First-principles data

Crystal; Space group; Case; Method; Volume [Å^3/atom]; measured
IrZn6; Fm-3m; -; vdW-DF-cx; 14.9; -
Ba2AlO3Cl; P4/nmm; -; MACE-MPA-0 (machine-learned potential); 17.9; -
FeCo3Mn4; Im-3m; -; PET-OMat-S (machine-learned potential); 11.4; -
In3Sc2Au2Zn; P-4m2; -; SevenNet-l3i5 (machine-learned potential); 20.1; -
Mg4Zn3Ga; P4/mmm; -; HSE06 hybrid DFT; 18.4; -
ZrPd3Au2; Cmmm; +1% biaxial strain in the (001) plane; r2SCAN meta-GGA; 16.7; -
cotunnite (PbCl2); Pnma; at 2 GPa; DFT (PBEsol); 24.1; PbCl2 (Pnma) at ambient pressure: volume 25.91 Å³/atom (diffraction)
Ni6Ga4AlIn; I4/mmm; -; PET-OMat-S (machine-learned potential); 12.9; -
In2Al2PSb3; P3m1; -; PET-MAD-S 1.6 (machine-learned potential); 29.7; -
Al5N2As2Sb; R3m; -; DFT (PBEsol); 18.1; -
Ti3Ga; Pm-3m; -; revTPSS; 15.6; Ti3Ga (P63/mmc): volume 16.54 Å³/atom (diffraction)
Hf2SnGeO8; Cmm2; -; r2SCAN meta-GGA; 11.6; -
full-Heusler HfRu2Sn; -; -; optPBE-vdW; 16.8; -
Cd4HgZnTe6; P3m1; -; r2SCAN+SOC; 34.1; -
IrPt3; I4/mmm; -; SOGGA; 14.6; -
K2AuCl4; P4/mmm; -; DFT (PBEsol); 28.9; -
ScHfCu4; P4/mmm; -; r2SCAN+SOC; 14.8; -
GdTaO4; P2/c; under biaxial strain of +1% in the (001) plane; r2SCAN0; 12.7; unstrained GdTaO4 (P2/c): volume 12.61 Å³/atom (diffraction)
LaRhSi2; R-3m; -; PET-OMAD-S (machine-learned potential); 18.7; -
ScAuO2; R-3m; under biaxial strain of +3% in the (0001) plane; MACE-MPA-0+D3(BJ) (machine-learned potential); 14.4; -
chalcopyrite AgInSe2; -; under biaxial strain of +1% in the (110) plane; HSE06 hybrid DFT; 28.6; unstrained AgInSe2 (I-42d): volume 27.00 Å³/atom (diffraction)
BaSr2I6; R-3m; -; rVV10; 46.7; -
Na2GeN2; I4/mmm; under biaxial strain of -1.5% in the (100) plane; HSE06 hybrid DFT; 16.1; -
CuCoP; F-43m; -; HSE06 hybrid DFT; 12.1; -
InAl4N2P3; R3m; under biaxial strain of +3% in the (10-10) plane; DFT (PBEsol); 17.8; -
SnCd4Se5; I-4; under biaxial strain of +1% in the (001) plane; SG4; 30.0; -
GaB2P3; P3m1; under biaxial strain of -1.6% in the (0001) plane; HSE06 hybrid DFT; 13.8; -
CsAgTe; P63/mmc; -; DFT (PBEsol); 36.1; -
ordered GaSb0.5P0.5; I-42d; -; DFT (PBEsol); 23.9; -
ilmenite-type NaMnCl3; -; -; DFT (PBEsol); 22.7; volume 23.36 Å³/atom (diffraction)
YBiV2O8; I-4m2; -; rev-vdW-DF2+U; 14.1; -
TiNb5N6; P-62m; -; HSE06 hybrid DFT; 10.3; -